Calculated properties

In the lab, SnS2 (P-3m1) shows a formation enthalpy of -150 kJ/mol, or -0.53 eV/atom (298 K, thermochemical tables). Calculations on 2H-tin(IV) sulfide (No. 164) with MACE-MPA-0 (machine-learned potential) (remark: doubtful: it includes the strain energy of another functional's geometry) yield an energy of formation of -0.4 eV/atom.

Calculations on Ir3PdNi4 (Pmm2) with PET-OMat-S (machine-learned potential) yield an energy of formation of 0.1 eV/atom.